Task: estimate the PET-MAD-S 1.6 (machine-learned potential) result for Sn2C5Si in P3m1, no. 156 (remark: without LO-TO splitting).
Answer: highest zone-center phonon 1088 cm⁻¹

Q: What does PET-OMAD-S (machine-learned potential) give for ordered Hg0.5Zn0.5O in R3m, no. 160 (remark: without LO-TO splitting)?
A: The highest zone-center phonon is 545 cm⁻¹.

Task: estimate the GGA-PBEsol result for tetragonal tungsten disilicide (remark: without LO-TO splitting).
Answer: highest zone-center phonon 447 cm⁻¹
Measurements on WSi2 (I4/mmm) find a highest zone-centre phonon of 450 cm⁻¹ (film, Raman scattering).

Q: What does DFT-LDA give for antifluorite potassium hexabromoplatinate (-1.5% biaxial strain in the (001) plane) (remark: without LO-TO splitting)?
A: The highest zone-center phonon is 251 cm⁻¹.
When unstrained K2PtBr6 (cubic, Fm-3m) is measured, the highest zone-centre phonon is 251 cm⁻¹ (powder, infrared and INS).

Task: estimate the EAM (force field) result for Ti2AgCu in P4mm, no. 99 (remark: doubtful: it relaxed to a cell whose proportions differ from the given one's by over 8%; without LO-TO splitting).
Answer: highest zone-center phonon 264 cm⁻¹

Q: What does GGA-PBE give for a sheet of HfSeO (remark: without LO-TO splitting)?
A: The highest zone-center phonon is 449 cm⁻¹.

Q: What does GGA-PBE give for akimotoite (MgSiO3) in R-3 (remark: without LO-TO splitting)?
A: The highest zone-center phonon is 759 cm⁻¹.
Measurements on it find a highest zone-centre phonon of 802 cm⁻¹ (powder, 293 K, Raman spectroscopy).

Q: What does MACE-MPA-0 (machine-learned potential) give for ordered AgIn0.5Ga0.5Se2 in Ama2, no. 40 (remark: without LO-TO splitting)?
A: The highest zone-center phonon is 225 cm⁻¹.

Q: What does GGA-PBE give for rutile SnO2 in P42/mnm (+1% biaxial strain in the (001) plane) (remark: without LO-TO splitting)?
A: The highest zone-center phonon is 690 cm⁻¹.
Experiment gives unstrained SnO2 (rutile, P42/mnm) a highest zone-centre phonon of 779.5 cm⁻¹ (powder, 80 K, Raman spectroscopy).

Task: estimate the GGA-PBEsol result for ordered Mg0.25Zn0.75O in Pmm2, no. 25 (at 10 GPa) (remark: without LO-TO splitting).
Answer: highest zone-center phonon 611 cm⁻¹

Task: estimate the GGA-PBE result for YAl3N4 in P3m1 (on the lattice of InAl3N4) (remark: without LO-TO splitting).
Answer: highest zone-center phonon 824 cm⁻¹

Task: estimate the GGA-PBEsol result for hcp iridium in P63/mmc, no. 194 (at 15 GPa) (remark: without LO-TO splitting).
Answer: highest zone-center phonon 233 cm⁻¹

Task: estimate the PBE+D3 result for BiSbSe3 in R3m (remark: without LO-TO splitting).
Answer: highest zone-center phonon 193 cm⁻¹

Q: What does SevenNet-l3i5+D3(BJ) (machine-learned potential) give for ordered Hf0.2Zr0.8O2 in I4/mmm, no. 139 (remark: without LO-TO splitting)?
A: The highest zone-center phonon is 674 cm⁻¹.

Q: What does r²SCAN give for ordered Sc0.5In0.5N in R-3m, no. 166 (-3% uniaxial strain along [0001]) (remark: without LO-TO splitting)?
A: The highest zone-center phonon is 611 cm⁻¹.

Q: What does PET-OMat-S (machine-learned potential) give for alpha-rhodium(III) oxide (+3% biaxial strain in the (0001) plane) (remark: without LO-TO splitting)?
A: The highest zone-center phonon is 560 cm⁻¹.

Task: estimate the MACE-MPA-0 (machine-learned potential) result for Co2PdNi in Cmmm (remark: without LO-TO splitting).
Answer: highest zone-center phonon 260 cm⁻¹

Q: What does r²SCAN give for ZnTiIr2 in Fm-3m (remark: without LO-TO splitting)?
A: The highest zone-center phonon is 253 cm⁻¹.

Q: What does GGA-PBEsol give for a sheet of TiS2 (remark: without LO-TO splitting)?
A: The highest zone-center phonon is 387 cm⁻¹.

Task: estimate the PET-OMat-S (machine-learned potential) result for SrAsFeReO6 in R3, no. 146 (remark: without LO-TO splitting).
Answer: highest zone-center phonon 768 cm⁻¹

Task: estimate the DFT-LDA result for ordered Cd0.5Zn0.5O in P-4m2, no. 115 (+2.4% biaxial strain in the (001) plane, other dimensions held) (remark: without LO-TO splitting).
Answer: highest zone-center phonon 488 cm⁻¹

Q: What does GFN1-xTB (tight binding) give for wurtzite gallium phosphide in P63mc, no. 186 (+3% biaxial strain in the (11-20) plane) (remark: without LO-TO splitting)?
A: The highest zone-center phonon is 294 cm⁻¹.
Measurements on unstrained GaP (zinc blende, F-43m) find a highest zone-centre phonon of 367 cm⁻¹ (Raman spectroscopy).

Q: What does rigid-ion Morse (force field) give for BaSr2O3 in P-3m1, no. 164 (-3% uniaxial strain along [0001], other dimensions held) (remark: without LO-TO splitting)?
A: The highest zone-center phonon is 468 cm⁻¹.

Q: What does SevenNet-0 (machine-learned potential) give for Mo3TaCo12 in R-3m, no. 166 (remark: without LO-TO splitting)?
A: The highest zone-center phonon is 253 cm⁻¹.